Calculated properties

Measurements on unstrained Cu2ZnGeSe4 (I-4) find a band gap of 1.38 eV (powder, diffuse reflectance). HSE06 gives stannite Cu2ZnGeSe4 in I-42m (-3.6% uniaxial strain along [100]) a theoretical E_g (direct) of 0.842 eV, an E(ε) − E(0) of 4.410 meV per atom and a uniaxial stress (+ tensile, − compressive) of -1.702 GPa.